DFT results

H2HgNCl (Pmma) | sX-LDA | calculated VBM–CBM gap: 3.42 eV
Hf₄Se, thin (100)-oriented layer, roughly 8 Å in thickness, outermost Hf sites occupied by Sn | HSE12s | calculated VBM–CBM gap: 0.00 eV
AuAg3In8 (Pm-3m) | HSE06 | calculated VBM–CBM gap: 0.00 eV
V4CrTe4 (I4/m) | HSE06 | calculated VBM–CBM gap: 0.66 eV
FeCoSb4 (P2/m), (110) surface, 8.4 Å film | PBEsol+DMFT | calculated VBM–CBM gap: 0.00 eV
Ga5Ge (Cmmm), (010) surface, 6.0 Å film | HSE06 | calculated VBM–CBM gap: 0.00 eV
Cs₂BaCd₂Te₄(010) slab (C2/m), 4.7 Å thick film | HSE06 | calculated VBM–CBM gap: 2.69 eV
W₂Co₃Pt₄(110) slab (C2/m), 10.3 Å thick film | HSE06 | calculated VBM–CBM gap: 0.00 eV
9R metallic lithium(0001) slab, 14.9 Å thick film | HSE06 | calculated VBM–CBM gap: 0.00 eV; vs measured: bulk Li (R-3m): band gap = 0 eV (a metal, no gap)
CaMgGa3 (I-4m2) | r2SCAN-L | calculated VBM–CBM gap: 0.00 eV
Pd₂NiTe₆ (P3̄1m) | BEEF-vdW | calculated VBM–CBM gap: 0.00 eV
V4Ni2P3, (010) film, about 10 Å thick ({10-10} on the underlying hexagonal axes), with Nb for the outermost V | HSEsol | calculated VBM–CBM gap: 0.00 eV